When Al1 N1 P1 Tl1 (Pmc2_1) is calculated with DFT-LDA (remark: doubtful: it includes the strain energy of another functional's geometry), the formation energy from the elements is -0.30 eV atom⁻¹.

When Rb3NbSeTe3 (R3m) is calculated with GGA-PBEsol, the computed VBM–CBM gap is 1.18 eV.

When K6 O1 Po2 (P-3m1) is calculated with HSE, the computed VBM–CBM gap is 2.05 eV.

When PbCd5S6 (R3) is calculated with GGA-PBEsol, the elastic stiffness coefficient c13 is 41.79 GPa, the elastic stiffness coefficient c33 is 55.38 GPa, the elastic stiffness coefficient c44 is 12.75 GPa, the Voigt-Reuss-Hill Poisson ratio ν_VRH is 0.395, the longitudinal acoustic velocity (polycrystalline average) is 3.602 km s⁻¹ and the transverse wave speed cT in a polycrystalline solid is 1.503 km s⁻¹.

When Ba2 Pt2 Zn1 (R-3m) is calculated with HSE, the volume is 34.6 Å³/atom.

When Ga2AlN3 (I-4m2) (-2.25% biaxial strain in the (110) plane) is calculated with DD-RSH-CAM, the computed VBM–CBM gap is 4.43 eV. Experimentally, Ga2AlN3 (alloy, P63mc) has a band gap of 4.09 eV (film, photoluminescence peak).

When Lu1 O4 V1 (Cmcm) is calculated with GGA-PBEsol, the theoretical density is 5.646 g cm⁻³, the average nearest-neighbour interatomic distance is 1.784 Å, the unit-cell parameter a is 5.743 Å, the cell length b is 8.605 Å, the c-axis length is 6.902 Å and the minimum pair distance r_min around V sites is 1.666 Å. When Lu1 O4 V1 (zircon-type, I41/amd) is measured, the density is 6.266 g/cm³ (single crystal, 296 K, X-ray density, single-crystal X-ray diffraction).

When Mo2 Nb1 Si8 W1 (P4/mmm) is calculated with HISS (remark: without LO-TO splitting), the ω_max(Γ) is 461 cm⁻¹.

We ran r²SCAN on Ge2 Nb1 V2 Zr1 (P4mm) and found that its unit-cell parameter a is 3.648 Å, its c-axis length is 7.234 Å, its theoretical density is 7.438 g cm⁻³ and its average nearest-neighbour interatomic distance is 2.619 Å.

When Ni2 Pt7 (P-31m) (+0.8% (11-20) biaxial strain) is calculated with SevenNet-0 (machine-learned potential) (remark: without LO-TO splitting), the ω_max(Γ) is 199 cm⁻¹.

When Se5 Sn3 Te1 (R3) (+1.5% (0001) biaxial strain) is calculated with r²SCAN+rVV10, the computed Eg^dir is 0.730 eV.

We ran HSE on Br2 K1 Rb1 (Fm-3m) (cell parameters taken from RbKCl2) and found that its average nearest-neighbour interatomic distance is 3.374 Å and its mean distance d_avg of the 8 nearest atoms from the Br site is 3.374 Å.